Calculated properties

When tetragonal GeYZr in P4/nmm is calculated with GAM, the density of states within about 0.2 eV of the Fermi level is 0.985 states/eV per atom.
We ran GGA-PBEsol on monoclinic Cd2HgMg2Te5 in Cm (biaxially strained by +2% in the (001) plane, cell otherwise fixed) and found that its mean electron mass is 0.08 electron masses.
We ran rMS-RPBEl on hexagonal AsMnRh in P-62m (magnetic ordering: UUD) and found that its density of states within about 0.2 eV of the Fermi level is 0.718 states/eV per atom, its spin polarisation near the Fermi level is -8.88 %, its largest spin moment on one atom is 3.833 μB and its energy relative to the parallel start is 125.7 meV per Mn atom. As measured, AsMnRh (hexagonal Fe2P-type, P-62m) has an ordered moment of 3.55 μB (for Mn, 6 K, neutron diffraction).
When Ta2Sn3SSe9 in P3m1 is calculated with HSEsol, the computed band gap is 0.00 eV.
When orthorhombic Mg4Pd2SrY in Amm2 is calculated with HSE, the density of states within about 0.2 eV of the Fermi level is 0.473 states/eV per atom.
When hexagonal SiZr2 in P-62m is calculated with LDA, the density of states within about 0.2 eV of the Fermi level is 0.804 states/eV per atom.
When orthorhombic AlO5Zr2 in Cmcm is calculated with GGA-PBEsol, the density of states within about 0.4 eV of the Fermi level is 0.260 states/eV per atom.
We ran r²SCAN+D3(BJ) on orthorhombic HfMoO8TiZr in P222 ([010] axis strained uniaxially by +1.6%) and found that its volume is 10.6 Å³ per atom.
When PtBiSn6 in R-3 is calculated with HSE, the energy of formation is -0.05 eV per atom.
We ran PBEsol+D3 on Na2HCl in P4/mmm and found that its energy of formation is -1.03 eV per atom.
We ran HSE on rhombohedral Cl6CsV in R-3m and found that its computed smallest direct gap is 2.026 eV.
When α-PbO2-type SnO2 in Pbcn is calculated with GGA-PBEsol, the energy of formation is -1.75 eV per atom. Experiment gives SnO2 (tetragonal, P42/mnm) a formation enthalpy of -580.7 kJ/mol, or -2.006 eV/atom (298 K).